First-principles data

When hexagonal Sc₂O (space group P6₃mc, no. 186) is calculated with r2SCAN+D3(BJ), the volume is 15 Å³/atom.

We ran GGA-PBEsol on monoclinic RbKAuAs (space group P2₁/m, no. 11) ((010) biaxial strain, ε = -2.25%) and found that its lowest optical phonon at the zone centre (negative if imaginary) is 39.40 cm⁻¹.

When rhombohedral LaNiCuZn (space group R3m, no. 160) is calculated with BEEF-vdW, the volume is 19 Å³/atom.

When rhombohedral NaIrS₂ (space group R-3m, no. 166) is calculated with GGA-PBEsol, the hole mass (harmonic mean over directions) is 0.922 m_e, the shear modulus (Hill average) is 38.38 GPa, the Young's modulus (Hill average) is 98.38 GPa, the elastic constant C11 is 189.2 GPa and the elastic constant C12 is 62.72 GPa.

We ran optB88-vdW on tetragonal Fe₅Al₄Si (space group P4/mmm, no. 123) and found that its volume is 12 Å³/atom.

We ran GFN1-xTB (tight binding) on SC16 GaAs (space group Pa-3) (+3% uniaxial strain along [001]) and found that its energy relative to the unstrained cell is 5.137 meV/atom and its uniaxial stress, positive in tension is 2.475 GPa.

We ran r²SCAN on rhombohedral Sc₃O (space group R-3c, no. 167) and found that its phonon-limited resistivity at 300 K is 96 μΩ cm.

We ran PET-OMat-S (machine-learned potential) on tetragonal Fe₃Co₄Ge (space group P4/mmm, no. 123) (P = 8 GPa) and found that its volume is 11 Å³/atom.

When tetragonal CrNi₅ (space group P4/mmm, no. 123) is calculated with r2SCAN+rVV10, the density of states within about 0.4 eV of the Fermi level is 1.149 states/eV per atom, the spin polarisation near the Fermi level is -40.69 % and the largest spin moment on one atom is 0.833 μB.

When rhombohedral Cu₂MoBr₆ (space group R-3, no. 148) is calculated with rVV10, the density of states within about 0.2 eV of the Fermi level is 0.749 states/eV per atom, the spin polarisation near the Fermi level is 94.90 % and the largest spin moment on one atom is 2.075 μB.

When triclinic K₃ZnF₆ (space group P-1, no. 2) is calculated with HSE03 (remark: without LO-TO splitting), the highest zone-center phonon frequency is 513 cm-1.

When monoclinic ordered ZnS₀.₈Se₀.₂ (space group Cm, no. 8) is calculated with GGA-PBEsol (remark: without LO-TO splitting), the highest zone-center phonon frequency is 332 cm-1.

We ran optB88-vdW on orthorhombic Ba₂HfOS₃ (space group Immm, no. 71) and found that its computed band gap is 1.6 eV.

When orthorhombic Rb₂Pd₃Se₄ (space group Fmmm, no. 69) is calculated with HSE, the density is 5.288 g/cm³, the mean distance to the nearest neighbour is 2.736 Å, the lattice constant a is 6.513 Å, the lattice constant b is 11.04 Å, the lattice constant c is 14.07 Å and the mean distance from the Rb site to its 17 nearest neighbours is 3.890 Å.

When Tl6WO12 (space group R-3) is calculated with PET-OMAD-S (machine-learned potential), the volume is 14 Å³/atom.

When Ca2ZnPAs (space group Cmc21) is calculated with r²SCAN, the density is 3.650 g/cm³, the mean distance to the nearest neighbour is 2.637 Å, the lattice constant a is 4.108 Å, the lattice constant b is 15.56 Å, the lattice constant c is 7.159 Å and the mean distance from Zn to its 4 nearest neighbours is 2.544 Å.

When Ba2Au2SnAs (space group P-6m2) is calculated with r²SCAN, the lattice constant a is 4.641 Å, the lattice constant c is 9.623 Å, the density is 7.976 g/cm³ and the mean distance to the nearest neighbour is 2.954 Å.

When MoPt (space group P-6m2) is calculated with r²SCAN, the density is 15.86 g/cm³, the mean distance to the nearest neighbour is 2.772 Å, the lattice constant a is 2.794 Å, the lattice constant c is 4.509 Å and the mean distance from the Pt site to its 12 nearest neighbours is 2.783 Å. Measurements on MoPt (phase not stated) find a density of 15.7 g/cm³ (approximate).

We ran rVV10 on rhombohedral GeCrTe₃ (space group R-3, no. 148) and found that its volume is 29 Å³/atom. Experiment gives GeCrTe3 (R-3) a volume of 27.36 Å³/atom (270 K, diffraction).

We ran r2SCAN+D3(BJ) on trigonal Y₄Sb₂S₃ (space group P-3m1, no. 164) (constrained to the Bi₄Sb₂S₃ lattice) and found that its mean distance to the nearest neighbour is 2.832 Å and its mean distance from the Y site to its first shell of neighbours is 2.867 Å.

We ran AM05+SOC on monoclinic Cs₂ThSnS₄ (space group P2/m, no. 10) and found that its computed band gap is 1.3 eV.

We ran MS0 on cubic CaSrAgGa (space group F-43m, no. 216) and found that its density of states within about 0.2 eV of the Fermi level is 0.697 states/eV per atom and its mean Fermi velocity is 5.845 10⁵ m/s.

We ran HSE06+BSE on rhombohedral MgCaO₂ (space group R-3m, no. 166) ((0001) biaxial strain, ε = -2.4%) and found that its refractive index at 589 nm with excitons is 1.955.

We ran r²SCAN on rhombohedral ordered Mg₀.₅Hg₀.₅S (space group R-3m, no. 166) ((0001) biaxial strain, ε = -0.5%) and found that its static dielectric constant is 8.